Calculated properties

PET-OMAD-S (machine-learned potential) run on TaNbWC3 (space group I4mm) finished: shear modulus (Hill average) = 143.5 GPa, Young's modulus (Hill average) = 373.2 GPa, elastic constant C11 = 499.2 GPa, elastic constant C12 = 291.3 GPa, elastic constant C13 = 158.4 GPa, elastic constant C33 = 589.4 GPa
PET-OMAD-S (machine-learned potential) run on zincblende indium nitride finished: shear modulus (Hill average) = 51.63 GPa, Young's modulus (Hill average) = 136.8 GPa, elastic constant C11 = 169.7 GPa, elastic constant C12 = 110.9 GPa, elastic constant C44 = 75.23 GPa, highest zone-centre vibration of the computed cell = 556.8 cm⁻¹
DFT-LDA run on rocksalt lead selenide finished: shear modulus (Hill average) = 32.36 GPa, Young's modulus (Hill average) = 82.07 GPa, elastic constant C11 = 153.1 GPa, elastic constant C12 = 11.92 GPa, elastic constant C44 = 18.03 GPa, Poisson's ratio (Hill average) = 0.268; vs observed: shear modulus 25.3 GPa (300 K, ultrasonic pulse-echo), Young's modulus 64.3 GPa (polycrystal, PECS sintered, resonant ultrasound spectroscopy), C11 124 GPa (300 K), C12 19.3 GPa (300 K), C44 15.91 GPa (298 K), Poisson's ratio 0.29 (300 K, from measured sound speeds, ultrasonic pulse-echo)
PET-OMAD-S (machine-learned potential) run on calcite lutetium borate finished: shear modulus (Hill average) = 31.04 GPa, Young's modulus (Hill average) = 85.12 GPa, elastic constant C11 = 183.9 GPa, elastic constant C12 = 90.86 GPa, elastic constant C13 = 88.22 GPa, elastic constant C33 = 119.0 GPa
PET-OMAD-S (machine-learned potential) run on antifluorite lithium telluride finished: shear modulus (Hill average) = 15.36 GPa, Young's modulus (Hill average) = 38.85 GPa, elastic constant C11 = 43.76 GPa, elastic constant C12 = 19.42 GPa, elastic constant C44 = 17.94 GPa, Poisson's ratio (Hill average) = 0.265
PET-OMAD-S (machine-learned potential) run on Al3As2Sb (space group I-4m2) finished: shear modulus (Hill average) = 32.30 GPa, Young's modulus (Hill average) = 82.24 GPa, elastic constant C11 = 109.0 GPa, elastic constant C12 = 26.43 GPa, elastic constant C13 = 46.34 GPa, elastic constant C33 = 87.62 GPa
EAM (force field) run on PtAlCu2 (space group I-4m2) finished: shear modulus (Hill average) = 36.36 GPa, Young's modulus (Hill average) = 99.63 GPa, elastic constant C11 = 161.3 GPa, elastic constant C12 = 111.0 GPa, elastic constant C13 = 117.5 GPa, elastic constant C33 = 139.0 GPa
SevenNet-l3i5 (machine-learned potential) run on Ti2NbCN2 (space group I4mm) finished: shear modulus (Hill average) = 149.4 GPa, Young's modulus (Hill average) = 377.3 GPa, elastic constant C11 = 469.9 GPa, elastic constant C12 = 211.1 GPa, elastic constant C13 = 137.6 GPa, elastic constant C33 = 474.6 GPa
GGA-PBEsol run on GaAl3N4 (space group I-42m), -4.5% biaxial strain in the (100) plane finished: shear modulus (Hill average) = 104.0 GPa, Young's modulus (Hill average) = 272.1 GPa, energy relative to the unstrained cell = 41.66 meV/atom, mean in-plane stress, positive in tension = -14.73 GPa, Poisson's ratio (Hill average) = 0.308
GGA-PBE run on rocksalt calcium sulfide (space group Fm-3m) finished: shear modulus (Hill average) = 39.43 GPa, Young's modulus (Hill average) = 96.17 GPa, elastic constant C11 = 123.8 GPa, elastic constant C12 = 23.89 GPa, elastic constant C44 = 33.65 GPa
PET-OMAD-S (machine-learned potential) run on MgAgSb (space group F-43m), at 1.5 GPa finished: shear modulus (Hill average) = 16.46 GPa, Young's modulus (Hill average) = 45.76 GPa, elastic constant C11 = 78.36 GPa, elastic constant C12 = 64.84 GPa, elastic constant C44 = 29.42 GPa, Poisson's ratio (Hill average) = 0.390; vs observed: MgAgSb (I-4c2): Young's modulus 55 GPa (polycrystal, nanostructure, indentation)
GGA-PBEsol run on rocksalt rubidium iodide finished: shear modulus (Hill average) = 5.29 GPa, Young's modulus (Hill average) = 13.68 GPa, elastic constant C11 = 27.32 GPa, elastic constant C12 = 2.92 GPa, elastic constant C44 = 2.78 GPa, Poisson's ratio (Hill average) = 0.294; vs observed: shear modulus 5 GPa, Young's modulus 13.04 GPa (NaCl structure, polycrystal, 298 K, Voigt-Reuss-Hill average of single-crystal constants, from single-crystal elastic constants), C11 25.75 GPa, C12 3.82 GPa (cubic, single crystal, 300 K), C44 2.8 GPa (rock-salt), Poisson's ratio 0.303 (rock salt, 298 K, Hill average of measured single-crystal constants, ultrasonic pulse)